Computed values

Q: What does r2SCAN give for the (001) surface of Li5Al10Nb3V2N20 [P21]?
A: The surface energy is 1.84 J/m2.

Q: What does r2SCAN+U give for a CsFeF$_6$(130) slab [Cmmm, no. 65]?
A: The surface energy is 0.14 J/m2.

Q: What does DD-RSH-CAM with spin-orbit coupling give for RbNaHgSnTe$_4$ [I-4, no. 82]?
A: The calculated excess of the least direct gap over the band gap by DD-RSH-CAM is 0.01 eV.

Q: What does r2SCAN give for NaAuO$_2$ [C2/m, no. 12] (temperature: 300)?
A: The lattice thermal conductivity in its best direction at 300 K by the Boltzmann equation in r2SCAN is 44.07 W/(m K), the mean lattice thermal conductivity with one isotope of each element at 300 K by the Boltzmann equation in r2SCAN is 17.90 W/(m K), the share of the heat-carrying phonons' scattering that is by four-phonon collisions at 300 K by the Boltzmann equation in r2SCAN is 11.8 %, the free path beyond which half of the heat is carried at 300 K by the Boltzmann equation in r2SCAN is 42.4 nm, the lattice thermal conductivity along a at 300 K by the Boltzmann equation in r2SCAN is 3.74 W/(m K) and the lattice thermal conductivity along b at 300 K by the Boltzmann equation in r2SCAN is 44.07 W/(m K).

Q: What does r2SCAN give for Ti$_8$O$_5$N$_3$F$_8$ [P4/mmm, no. 123]?
A: The formation energy is -3.10 eV/atom.

Task: estimate the r2SCAN+rVV10 result for Li2Ga3AsTe4 [Cmc21].
Answer: net magnetic moment 0.00 μB/atom

Q: What does r2SCAN give for La$_6$Al$_{14}$Sn$_{18}$Ge$_2$Sb$_{19}$ [P-3m1, no. 164]?
A: The shear modulus is 29 GPa and the Young's modulus is 73 GPa.

Q: What does r2SCAN give for a Be$_7$B$_3$(211) slab [Im-3m, no. 229]?
A: The surface energy is 1.11 J/m2.

Task: estimate the r2SCAN result for wurtzite AlSb.
Answer: volume 29.4 Å³/atom
In experiments on AlSb (F-43m), the volume is 28.86 Å³/atom (diffraction).

Q: What does r2SCAN+U give for BaSr$_3$Mn$_4$O$_{12}$ [R-3m, no. 166]?
A: The bulk modulus is 184 GPa.

Q: What does r2SCAN+rVV10 give for an InPb$_2$Bi(112) slab [P4/mmm, no. 123]?
A: The work function is 3.87 eV.

Q: What does r2SCAN give for U$_2$Cr$_2$C$_3$ [C2/m, no. 12]?
A: The volume is 12.1 Å³/atom.